When B2 AlSc (Pm3̄m, #221) is calculated with r²SCANh, the volume is 19.1 Å³ per atom. We ran PET-OMat (a learned potential that was trained on PBE), at its own relaxed structure and not DFT's on zinc-blende beryllium sulfide and found that its volume is 14.5 Å³ per atom. When NiLu (Pnma, #62) is calculated with LDA, the volume is 17.2 Å³ per atom. When CsNO₃ (cesium nitrate) (P3₁, #144) is calculated with optB86b-vdW, the volume is 17.3 Å³ per atom. In experiments on CsNO3 (P31), the volume is 18.00 Å³/atom (diffraction). When CsCl-type iron monoaluminide is calculated with LDA, the volume is 11.2 Å³ per atom. When FeAl (Pm-3m) is measured, the volume is 12.32 Å³/atom (diffraction). We ran PBEsol on SrBi2Nb2O9 (Cmc21) and found that its volume is 13.7 Å³ per atom. In the lab, SrBi2Nb2O9 (Cmc21) shows a volume of 13.53 Å³/atom (diffraction). When T′-Nd2CuO4 (I4/mmm) is calculated with PBEsol, the volume is 13.4 Å³ per atom. In the lab, it shows a volume of 13.53 Å³/atom (diffraction). When NiMn (P4/mmm, #123) is calculated with PBE, the volume is 11.7 Å³ per atom. In experiments on it, the volume is 11.89 Å³/atom (diffraction). When Ru2Si3 (Pbcn) is calculated with MACE-MPA-0 (a learned potential that was trained on PBE), at its own relaxed structure and not DFT's, the volume is 13.9 Å³ per atom. Experimentally, Ru2Si3 (Pbcn) has a volume of 13.45 Å³/atom (diffraction). When 9R-barium ruthenate is calculated with vdW-DF-cx, the volume is 13.5 Å³ per atom. In experiments on it, the volume is 13.78 Å³/atom (diffraction). When Pd₃P₂S₈ (palladium thiophosphate) (P3̄m1, #164) is calculated with vdW-DF3-opt2, the volume is 22.7 Å³ per atom. In experiments on it, the volume is 22.54 Å³/atom (diffraction). We ran SCAN on MgO (Fm-3m) and found that its volume is 9.2 Å³ per atom. As measured, MgO (Fm-3m) has a volume of 9.33 Å³/atom (diffraction). When Na₂Be₄B₄O₁₁ (P1, #1) is calculated with HSE06, the volume is 9.6 Å³ per atom. We ran AM05 on hexagonal tungsten carbide (P6̄m2, #187) and found that its volume is 10.2 Å³ per atom. Measurements on it find a volume of 10.38 Å³/atom (300 K, diffraction). When ZnWO₄ (zinc tungstate) (P2/c, #13) is calculated with r2SCAN, the volume is 11.0 Å³ per atom. When it is measured, the volume is 11.07 Å³/atom (293 K, diffraction). When TlCuSe2 (I-42d) is calculated with r2SCAN, the volume is 25.8 Å³ per atom. Measurements on it find a volume of 24.81 Å³/atom (diffraction). When TaFe2 (P63/mmc) is calculated with PET-OMATPES (a learned potential that was trained on r²SCAN), at its own relaxed structure and not DFT's, the volume is 13.4 Å³ per atom. We ran LAK on SrMg3SiN4 (I41/a) and found that its volume is 12.6 Å³ per atom. As measured, it has a volume of 12.40 Å³/atom (293 K, diffraction). When hexagonal chromium monohydride is calculated with rVV10, the volume is 6.8 Å³ per atom. We ran B3LYP on alpha-sodium metavanadate and found that its volume is 14.7 Å³ per atom. When NaVO3 (Cc) is measured, the volume is 13.74 Å³/atom (diffraction). We ran SCAN on rutile (titanium dioxide) and found that its volume is 10.3 Å³ per atom. When it is measured, the volume is 10.38 Å³/atom (diffraction). When Bi₂Sr₂O₅ (Pnma, #62) is calculated with vdW-DF2, the volume is 20.6 Å³ per atom. When hcp erbium is calculated with vdW-DF2, the volume is 32.0 Å³ per atom. Experimentally, it has a volume of 30.50 Å³/atom (43 K, diffraction). When CuBaTeF (P4/nmm, #129) is calculated with optB88-vdW, the volume is 23.1 Å³ per atom. We ran r²SCAN+D4 on Sr(OH)2 (Pnma) and found that its volume is 11.5 Å³ per atom. We ran rVV10 on zabuyelite (Li2CO3) (C2/c) and found that its volume is 9.7 Å³ per atom. In the lab, Li2CO3 (C2/c) shows a volume of 9.88 Å³/atom (diffraction). We ran r²SCAN0 on Sn₂P₂Se₆ (tin selenohypodiphosphate) (P2₁/c, #14) and found that its volume is 27.1 Å³ per atom. As measured, Sn2P2Se6 (P21/c) has a volume of 25.23 Å³/atom (diffraction). We ran LAK on full-Heusler VRu₂Ge and found that its volume is 13.8 Å³ per atom. When rock-salt lanthanum monoselenide (Fm3̄m, #225) is calculated with vdW-DF2, the volume is 31.0 Å³ per atom. When it is measured, the volume is 27.82 Å³/atom (diffraction). When Na₆Si₃OS₈ (P2₁/c, #14) is calculated with vdW-DF3-opt2, the volume is 21.5 Å³ per atom. We ran BLYP on klockmannite copper(II) selenide and found that its volume is 22.1 Å³ per atom. As measured, it has a volume of 19.31 Å³/atom (diffraction). We ran r²SCAN, at 300 K with vibrations on cubic scandium oxide and found that its volume is 12.0 Å³ per atom. Experiment gives it a volume of 11.96 Å³/atom (diffraction).